MnIr₂Co(100) surface (I4̄m2), 7.3 Å film by DFT (LDA) (remark: doubtful: it includes the strain energy of another functional's geometry) → surface energy per unit area 3.62 J m-2
Ni6AuAg3Sn2 (P3m1) by PET-OMat-S (machine-learned potential) → atomic volume 16.3 A^3/atom
2H-silicon, substitutional Ag, 1 in 48 by SCC-DFTB (tight binding) (remark: doubtful: the moment doesn't fit the electron count, so bands are partly filled on this k-mesh) → calculated largest gap near EF 0.631 eV, calculated ε(lowest unoccupied) − ε(highest occupied) 0.000 eV; vs observed: undoped Si (4-layer polytype, P63/mmc): band gap = 1.2 eV (optical transmission)
PtAu₂Zn (I4̄m2), neutral Pt-on-Au antisite defect (site 2 of 2), 32-atom cell by r2SCAN+SOC → density of states N(E) averaged over approximately EF ± 0.4 eV 0.293 states/eV per atom